Computed values

[PET-OMAD-S (machine-learned potential)] In₅Ga₂As₇ [R3m]: lowest optical phonon at the zone centre (negative if imaginary) = 24.65 cm⁻¹, mean lattice thermal conductivity at 300 K = 11.32 W/(m K), lattice thermal conductivity across the c axis at 300 K = 11.88 W/(m K), lattice thermal conductivity along the c axis at 300 K = 10.19 W/(m K), mean lattice thermal conductivity at 300 K with a single isotope of each element = 11.36 W/(m K)
[DFT-r2SCAN] Cu5In [C2/m], -1.5% biaxial strain in the (001) plane: longest distance from Cu to its first shell of neighbours = 2.804 Å, strain normal to the (001) plane = 1.202 %
[PET-MAD-S 1.6 (machine-learned potential)] BeO [P42/mnm], -1% uniaxial strain along [110] (remark: without LO-TO splitting): top optical phonon = 996 cm⁻¹ [measured: unstrained BeO (bromellite, P63mc): highest zone-centre phonon 1097 cm⁻¹ (Raman)]
[DFT-HSE06] VCuNi [P-6m2], on the lattice of VPtNi (remark: doubtful: the cells may be in different spin or electronic states, so their differences needn't come from the stated change; without LO-TO splitting): top optical phonon = 219 cm⁻¹
[optB88-vdW] Li₂Tl₂SSe₃ [C2]: volume = 27 Å³ per atom
[PBEsol on HSE06 bands + spin-orbit coupling] Al4P3As [P-4m2], +1% biaxial strain in the (001) plane (remark: doubtful): electron mobility at 300 K (mean over directions) = 554.6 cm²/(V s), electron mobility at 300 K (normal to the strained plane) = 514.2 cm²/(V s), hole mobility at 300 K (mean over directions) = 127.3 cm²/(V s), hole mobility at 300 K (in the strained plane, on average) = 127.0 cm²/(V s), hole mobility at 300 K (normal to the strained plane) = 127.9 cm²/(V s)
[r2SCAN+D3(BJ)] TaMoS₃Te [P3m1], +2% biaxial strain in the (0001) plane, other dimensions held: spin polarisation near the Fermi level = -21.80 %, largest spin moment on one atom = 0.354 μB, energy relative to the unstrained cell = 9.745 meV/atom, mean in-plane stress, positive in tension = 3.844 GPa
[r2SCANh] half-Heusler NbIrGe: volume = 18 Å³ per atom [measured: NbIrGe (Pnma): volume 15.52 Å³/atom (diffraction)]
[DFT-HSE06] Ru₃As₂ [P-3m1] (remark: without LO-TO splitting): top optical phonon = 309 cm⁻¹
[r2SCAN+rVV10] TiNbC₂ [R3m]: density of states within about 0.2 eV of the Fermi level = 0.462 states/eV per atom, mean Fermi velocity = 3.326 10⁵ m/s
[DFT-PBEsol] Cd₂ScGe [P4/mmm]: volume = 19 Å³ per atom
[DFT-r2SCAN] Ag₄Cd [Immm] (remark: without LO-TO splitting): top optical phonon = 146 cm⁻¹
[DFT-HSE06] chalcopyrite CuInS₂ [I-42d]: calculated band gap = 1.3 eV [measured: band gap 1.53 eV (bulk)]
[optB88-vdW] Cs₂Cd₂SSe₂ [C2/m]: calculated smallest direct gap = 1.248 eV
[DFT-HSE06] Ba4Zr3PbO12 [Im-3m], -0.8% uniaxial strain along [111]: volume = 15 Å³ per atom
[HSE06+D3] Sb2Se2Te [R-3m], +1.5% shear strain between [11-20] and [0001]: calculated smallest direct gap = 0.892 eV, energy relative to the unstrained cell = 0.076 meV/atom, shear stress = 0.199 GPa
[DFT-PBEsol] KSrSCl [R3m]: volume = 29 Å³ per atom
[HSE06+D3(BJ)] In₄Se₃S [R3m], +1% uniaxial strain along [11-20], other dimensions held: calculated smallest direct gap = 1.168 eV, energy relative to the unstrained cell = 0.650 meV/atom, uniaxial stress, positive in tension = 0.757 GPa
[DFT-PBEsol] alpha-cristobalite-like CO2 [P41212]: density = 3.219 g/cm³, mean distance to the nearest neighbour = 1.374 Å, lattice constant a = 4.029 Å, lattice constant c = 5.596 Å, mean distance from C to its 4 nearest neighbours = 1.396 Å [measured: CO2 (dry ice, Pa-3): density 1560 kg/m³]
[DFT-r2SCAN] Ge₂AlGa₃O₈ [P1]: energy of formation = -2.0 eV per atom
[DFT-r2SCAN] NbNiCo4 [F-43m] (remark: doubtful): volume = 12 Å³ per atom
[DFT (LDA)] Al₂ZrN₂ [R-3m], on the lattice of Sc2ZrN2: density of states within about 0.2 eV of the Fermi level = 0.217 states/eV per atom
[AFQMC] zinc-blende GaSb [F-43m]: cohesive energy = 3.109 eV/atom [measured: cohesive energy 2.96 eV per atom (heats of formation)]
[r2SCAN+rVV10] Na2InPb [F-43m]: energy of formation = -0.2 eV per atom